First-principles data

At the r2SCAN+rVV10 level, RbNaSO4 in I-4 shows a volume per atom of 16.9 Å^3/atom.
According to HSE06, KNa2Sb in Fm-3m has a volume per atom of 28.8 Å^3/atom.
In experiments on Sr(IO3)2·H2O (C2/c), the volume is 13.86 Å³/atom (diffraction). According to r2SCAN, Sr(IO3)2·H2O in C2/c has a volume per atom of 13.9 Å^3/atom.
When La2O2S (P-3m1) is measured, the volume is 19.70 Å³/atom (diffraction). According to r2SCAN, hexagonal La2O2S in P-3m1 has a volume per atom of 19.9 Å^3/atom.
As measured, MoO3 (P21/c) has a volume of 13.18 Å³/atom (diffraction). At the r2SCAN+rVV10 level, β′-molybdenum trioxide shows a volume per atom of 12.8 Å^3/atom.
According to r2SCAN+rVV10, BaBiO2Cl in Cmcm has a volume per atom of 21.5 Å^3/atom.
In the lab, TlF (P4/nmm) shows a volume of 21.91 Å³/atom (diffraction). According to rev-vdW-DF2, tetragonal thallium fluoride in P4/nmm has a volume per atom of 23.2 Å^3/atom.
According to r2SCAN, Sr2Zn2SbP3 in Imm2 has a volume per atom of 22.6 Å^3/atom.
At the PBEsol level, Th4GeAs3 in Pm-3m shows a volume per atom of 26.5 Å^3/atom.
At the r2SCAN level, CsHBr2 in R-3m shows a volume per atom of 34.8 Å^3/atom.
At the PBE level, LuY2C6 in I4/mmm shows a volume per atom of 13.6 Å^3/atom.
At the rev-vdW-DF2 level, Sr2IrN3 in Immm shows a volume per atom of 15.8 Å^3/atom.